DFT results

## KVO₃·H₂O [Pna2₁, no. 33]
r2SCAN results
total magnetic moment per atom: 0.00 μB/atom

## tin diselenide [I4₁/acd, no. 142]
r2SCAN+rVV10 results
total magnetic moment per atom: 0.00 μB/atom

## MoAlGa₆In₈F₃₂ [P1̄, no. 2]
r2SCAN results
remark: the magnetic order is undecided
total magnetic moment per atom: 0.06 μB/atom

## ThCu₂Cs₂S₄(100) [Pbam, no. 55]
r2SCAN results
remark: perhaps lowered by a distortion
surface energy: 0.30 J/m^2

## KNaCaO2 [P-3m1]
r2SCAN+rVV10 results
density: 2.49 g/cm³
energy relative to competing phases: 120 meV/atom
cohesive energy: 3.97 eV per atom

## PtNiSi [Pnma, no. 62]
r2SCAN results
total magnetic moment per atom: 0.00 μB/atom

## SmCeN₂ [R3̄m, no. 166]
r2SCAN results
enthalpy of formation: -1.73 eV per atom

## Ag₃Pd₂ [Immm, no. 71]
r2SCAN+rVV10 results
enthalpy of formation: -0.06 eV per atom

## gamma-zinc chloride
r2SCAN results
total magnetic moment per atom: 0.00 μB/atom

## Co₁₀As₃ [P6₃/mmc, no. 194]
r2SCAN results
bulk modulus K: 111 GPa

## Zr₅CTe₃ [Cmmm, no. 65]
PBEsol results
volume per atom: 23.5 Å^3/atom

## MAX-phase GaV₂C
r2SCAN results
calculated band gap: 0.00 eV

## Sn₂ZnNa₂As₄ [P4̄m2, no. 115]
HSE06 results
calculated band gap: 0.00 eV

## BeSiO₃ [Ibam, no. 72]
HSE06 results
calculated band gap: 7.51 eV

## GaNi₃Mg₂(112̄0) [R3̄m, no. 166], non-spin-polarized
r2SCAN results
surface energy: 1.73 J/m^2

## Re₅CN [P6̄m2, no. 187]
r2SCAN results
enthalpy of formation: -0.08 eV per atom

## Sn₅Ag₃P₆ [I4̄2m, no. 121]
a fit to the RPA's screening (on r2SCAN's bands) results
screening parameter: 1.22 Å⁻¹

## B3 zinc oxide(110)
HSE06, as a correction to r2SCAN+rVV10 results
IP (HSE06): 6.98 eV
depth of the HSE06 conduction band minimum below the vacuum level: 4.56 eV
measured: ZnO (P63mc): ionisation energy 7.3 eV (n-type, photoelectric emission), electron affinity 4.3 eV

## Bi₂Zr₃P₂ [R3̄m, no. 166]
r2SCAN+D4 results
density: 7.58 g/cm³
energy relative to competing phases: 97 meV/atom
DOS at the Fermi level: 0.62 per eV per atom

## Ca₈Ga₁₂O₂₇(120) [Amm2, no. 38]
r2SCAN results
surface energy: 1.36 J/m^2

## Li₁₅CuNi₄P₈O₃₂ [P1, no. 1]
r2SCAN+U results
volume per atom: 10.7 Å^3/atom

## MgB7 [Imma]
G0W0@r2SCAN results
calculated Eg^G₀W₀: 2.28 eV
measured: band gap 1.9 eV (single crystal, UV-vis spectroscopy)

## WSnNaCs₄O₃F₉(112) [P2₁/m, no. 11]
r2SCAN results
surface energy: 0.22 J/m^2

## Ba₂Na₂KH₅Br₂ [I4/mmm, no. 139]
r2SCAN results
total magnetic moment per atom: 0.00 μB/atom

## GaReSi [I4mm, no. 107]
r2SCAN results
enthalpy of formation: -0.27 eV per atom

## InKS₂ [P2₁2₁2₁, no. 19]
r2SCAN+rVV10 results
calculated minimum vertical gap between the valence and conduction bands: 2.61 eV

## ilmenite-type VCuO₃ [R3̄, no. 148]
r2SCAN+U results
enthalpy of formation: -1.80 eV per atom

## Ni₅Co₁₂Sc₇ [P4̄3m, no. 215]
r2SCAN results
volume per atom: 13.3 Å^3/atom

## BiCuS [Pnma]
r2SCAN results
density: 7.06 g/cm³
energy relative to competing phases: 75 meV/atom
cohesive energy: 3.21 eV per atom
DOS at the Fermi level: 0.03 per eV per atom

## Sc2IrO6 [P42/mnm]
r2SCAN results
volume per atom: 11.7 Å^3/atom

## Al₂Y₆N [Fm3̄m, no. 225]
r2SCAN+rVV10 results
enthalpy of formation: -0.64 eV per atom

## CrNiMgO₄ [P4₁22, no. 91]
r2SCAN+U results
density: 4.59 g/cm³
energy relative to competing phases: 56 meV/atom